DFT results

r2SCAN with spin-orbit coupling, by independent particles and with the shift to HSE06's gap, where absorption reaches 1 per μm run on NaCl-type BaS, after r2SCAN+rVV10 structural relaxation (remark: by direct transitions alone, 0.10 eV above the indirect gap) finished: calculated optical gap = 3.17 eV [observed: band gap = 4.0 eV]
rVV10 run on cubic AlP finished: calculated least direct gap = 2.96 eV [observed: smallest direct gap = 3.6 eV (298 K, at zone centre)]
BLYP run on In1 Sb1 finished: volume = 39.0 Å³ per atom [observed: volume = 33.98 Å³/atom (diffraction)]
HSEsol run on D022 VNi₃ in I4/mmm finished: energy of formation = -0.16 eV per atom
PBE0 run on orthorhombic LaGaO₃, at the r²SCAN equilibrium geometry finished: calculated band gap = 6.16 eV [observed: band gap = 4.4 eV (orthorhombic perovskite)]
vdW-DF-cx run on hcp Co finished: spin moment of Co = 1.66 μB [observed: ordered moment = 1.72 μB (for Co, 0 K, neutron diffraction)]
LAK run on B20 MnSi in P213 finished: volume = 12.2 Å³ per atom [observed: volume = 11.82 Å³/atom (diffraction)]
BLYP run on rhombohedral PrAlO₃ finished: bulk modulus = 174 GPa
DFT-PBEsol run on cubic Al1 Fe3 in Fm3̄m finished: volume = 11.3 Å³ per atom
HSE06+D3 run on Heusler LiPd₂Ge finished: volume = 12.9 Å³ per atom
vdW-DF-cx run on titanite (CaTiSiO₅) in C2/c finished: lattice constant a = 6.552 Å, lattice constant b = 8.705 Å, lattice constant c = 7.027 Å, cell angle β = 113.66 degrees
DFT-PBE run on rocksalt BaSe finished: lattice constant a = 6.658 Å [observed: a = 6.59 Å (powder, X-ray diffraction)]
r2SCAN0 run on OsO2 in P42/mnm finished: calculated band gap = 1.83 eV
DFT-PBEsol run on rhombohedral Ca2 N1 in R3̄m finished: energy of formation = -0.84 eV per atom
r2SCANh run on triclinic K₂Mn(SO₄)₂·2H₂O in P1̄, structure optimized with r2SCAN+U finished: calculated least direct gap = 5.56 eV
PBE0 run on orthorhombic Ga1 Li1 Se2 in Pna2₁ finished: calculated band gap = 3.85 eV [observed: band gap = 3.34 eV (single crystal, 298 K)]
r2SCAN+D4 run on orthorhombic Au1 La1 in Pnma finished: volume = 27.3 Å³ per atom
optB86b-vdW run on CdCr₂Se₄ spinel finished: energy of formation = -0.53 eV per atom
r2SCANh run on δ-Ni₂Si finished: lattice constant a = 5.012 Å, lattice constant b = 3.650 Å, lattice constant c = 6.940 Å [observed: a = 7.061, b = 4.992, c = 3.741 Å (orthorhombic Co2Si-type, 300 K, Pbnm setting, powder x-ray diffraction, on the paper's own axes)]
SCAN run on CaWO4 in I41/a finished: calculated band gap = 4.66 eV
vdW-DF-cx run on tetragonal scheelite BiVO₄ finished: energy of formation = -2.06 eV per atom
DFT-r2SCAN run on inverse spinel CoGa₂O₄ in Imma finished: cohesive energy = 4.93 eV per atom
rVV10 run on rocksalt TmAs finished: volume = 24.1 Å³ per atom [observed: volume = 23.28 Å³/atom (diffraction)]
LC-ωPBE run on monoclinic Ag2 Ge1 In2 Se6 in Cc, after r2SCAN+rVV10 structural relaxation finished: calculated least direct gap = 5.94 eV [observed: band gap = 1.62 eV (100 K, optical absorption edge)]